[r2SCAN+rVV10] chalcopyrite BeCN2 (I-42d): B_0 = 335 GPa
[PBEsol] Ti2Mn3Al (P63/mmc), (11-22) surface, no spin: work function φ = 4.3 eV
[r²SCAN] MgVSiO4 (P4122), (110) surface: ionisation energy = 4.0 eV
[r²SCAN] CsScO2 (I-42d): total magnetic moment per atom = 0.0 Bohr magnetons per atom
[PBEsol+DMFT at 600 K with a fixed double counting] Co1 Ge2 Pd3 (P-62m), double counting: fixed, bands: pbesol, kelvin: 600: smaller of the magnetic-ion shares of the valence and conduction band edge states in DMFT, taken as 0 when no gap exists or a wide band sets it = 0.00 %
[r2SCAN+rVV10] IrAsS3 (P21): density = 6.03 g/cm³, formation energy ΔE_cp relative to the most competing phases = 38 meV per atom, atomization energy per atom = 4.37 eV/atom
[r²SCAN] In1 N5 Si1 Zr2 (P4/nmm): density = 5.81 g/cm³, formation energy ΔE_cp relative to the most competing phases = 222 meV per atom, atomization energy per atom = 5.78 eV/atom
[r2SCAN+U] Br1 F2 V1 (I4_1/amd): energy gain of the most stable altermagnetic configuration over the lowest non-altermagnetic one = -13.4 meV per magnetic atom
[r²SCAN] Al1 Co2 U2 (P4/mbm): modulus of elasticity in shear = 33 GPa, E-modulus = 91 GPa
[LAK] Ba2Mg3ZnP4 (P-3m1): total magnetic moment per atom = 0.0 Bohr magnetons per atom
[r²SCAN] O4 Sr2 Zr1 (Pbca): ΔE_f = -3.4 eV/atom
[r2SCAN+rVV10] Fe1 P5 Si3 (P1): mean atomic volume = 16 Å³/atom
[r²SCAN] H4 Si1 Y3 (P4/mmm), (103) surface: surface energy σ = 1.2 J m⁻²
[r²SCAN] Ti2SiC MAX phase, (10-12) surface: surface energy σ = 2.4 J m⁻²
[r2SCAN+rVV10] Bi2 Ca2 Cl1 O12 P3 (P1): total magnetic moment per atom = 0.0 Bohr magnetons per atom
[PBEsol] B2 W1 (Cmcm): ΔE_f = -0.1 eV/atom
[r2SCAN+rVV10] In2S3 (Fddd): calculated direct band gap = 1.44 eV [lab value: In2S3 (β, tetragonal, spinel type, I41/amd): smallest direct gap 2.03 eV]
[r²SCAN] Pb2PoS (R-3m): modulus of elasticity in shear = 20 GPa, E-modulus = 52 GPa
[r2SCAN+rVV10] InSb-IV (Cmcm): mean atomic volume = 28 Å³/atom [lab value: InSb (F-43m): volume 33.85 Å³/atom (diffraction)]
[r2SCAN+U] As1 Fe1 O4 (I4_1md): total magnetic moment per atom = 0.0 Bohr magnetons per atom
[r2SCAN+rVV10] Ag1 Au5 Se3 (P-1): density = 11.46 g/cm³, formation energy ΔE_cp relative to the most competing phases = 74 meV per atom, atomization energy per atom = 3.38 eV/atom, density of states at the Fermi level = 0.05 per eV per atom
[r2SCAN+rVV10] Br6 Ga1 Ho1 (C2/c) (remark: 4f levels left out): calculated band gap = 3.6 eV
[r²SCAN] Mg2MoO5 (P21/m): mean atomic volume = 12 Å³/atom
[revTPSS] Ga1 Ge1 Mn2 Ni6 (R-3m): ΔE_f = -0.3 eV/atom